Within r2SCAN meta-GGA, ordered Cs0.5Rb0.5N3 (P4/nbm, #125) (remark: with a line 96% as strong at 153 cm⁻¹) is found to have a phonon frequency ω of the strongest Raman-active mode with 120 < ω < 400 cm⁻¹ of 124 1/cm.
BiO(IO3) (P21, #4) (window: 120 400) was studied in r2SCAN meta-GGA, where its phonon frequency ω of the strongest Raman-active mode with 120 < ω < 400 cm⁻¹ equals 359 1/cm, its Raman scattering efficiency of the strongest peak in the 120–400 cm⁻¹ range equals 284.6 10⁻⁹ per cm and steradian, its Raman efficiency summed over all non-longitudinal modes between 120 and 400 cm⁻¹ equals 998.3 10⁻⁹ per cm and steradian, its integrated intensity of the strongest Raman peak between 120 and 400 cm⁻¹ relative to the whole spectrum equals 5 % and its highest Γ-point phonon frequency without LO–TO splitting equals 782 1/cm.
CsClF (I4/mmm, #139) (window: 120 400) was studied in rev-vdW-DF2, where its phonon frequency ω of the strongest Raman-active mode with 120 < ω < 400 cm⁻¹ equals 391 1/cm and its highest Γ-point phonon frequency without LO–TO splitting equals 391 1/cm.
CaBeI4 (Pmn21, #31) (window: 120 400) was studied in r2SCAN+rVV10, where its phonon frequency ω of the strongest Raman-active mode with 120 < ω < 400 cm⁻¹ equals 137 1/cm, its Raman scattering efficiency of the strongest peak in the 120–400 cm⁻¹ range equals 36.3 10⁻⁹ per cm and steradian, its Raman efficiency summed over all non-longitudinal modes between 120 and 400 cm⁻¹ equals 87.2 10⁻⁹ per cm and steradian, its Raman peak area ratio A(strongest, 120–400 cm⁻¹)/A(total above 50 cm⁻¹) for non-LO modes equals 12 % and its highest Γ-point phonon frequency without LO–TO splitting equals 467 1/cm.
Na4ZrTi4O12 (P-3, #147) was studied in r2SCAN meta-GGA (remark: with a line 100% as strong at 356 cm⁻¹), where its phonon frequency ω of the strongest Raman-active mode with 120 < ω < 400 cm⁻¹ equals 300 1/cm.
In the lab, LiI (Fm-3m) shows a highest zone-centre phonon of 144 cm⁻¹ (film, far-infrared transmission). Within DFT (PBEsol), wurtzite LiI (window: 120 400) is found to have a phonon frequency ω of the strongest Raman-active mode with 120 < ω < 400 cm⁻¹ of 263 1/cm, a Raman scattering efficiency of the strongest peak in the 120–400 cm⁻¹ range of 16.2 10⁻⁹ per cm and steradian, a Raman efficiency summed over all non-longitudinal modes between 120 and 400 cm⁻¹ of 35.5 10⁻⁹ per cm and steradian, a Raman peak area ratio A(strongest, 120–400 cm⁻¹)/A(total above 50 cm⁻¹) for non-LO modes of 46 % and a highest Γ-point phonon frequency without LO–TO splitting of 307 1/cm.
Within r2SCAN+rVV10, KGeBrF2 (P21, #4) (remark: with a line 89% as strong at 230 cm⁻¹) is found to have a phonon frequency ω of the strongest Raman-active mode with 120 < ω < 400 cm⁻¹ of 216 1/cm.
Within r2SCAN meta-GGA, cubic LaOF (F-43m, #216) (remark: with a line 83% as strong at 358 cm⁻¹) is found to have a phonon frequency ω of the strongest Raman-active mode with 120 < ω < 400 cm⁻¹ of 231 1/cm.
CsTaO3 (Fd-3m, #227) was studied in r2SCAN meta-GGA (remark: with a line 96% as strong at 342 cm⁻¹), where its phonon frequency ω of the strongest Raman-active mode with 120 < ω < 400 cm⁻¹ equals 368 1/cm.
Within r2SCAN meta-GGA, CsBS2 (R-3c, #167) (window: 120 400) is found to have a phonon frequency ω of the strongest Raman-active mode with 120 < ω < 400 cm⁻¹ of 311 1/cm, a Raman scattering efficiency of the strongest peak in the 120–400 cm⁻¹ range of 77.5 10⁻⁹ per cm and steradian, a Raman efficiency summed over all non-longitudinal modes between 120 and 400 cm⁻¹ of 146.9 10⁻⁹ per cm and steradian, an integrated intensity of the strongest Raman peak between 120 and 400 cm⁻¹ relative to the whole spectrum of 10 % and a highest Γ-point phonon frequency without LO–TO splitting of 938 1/cm.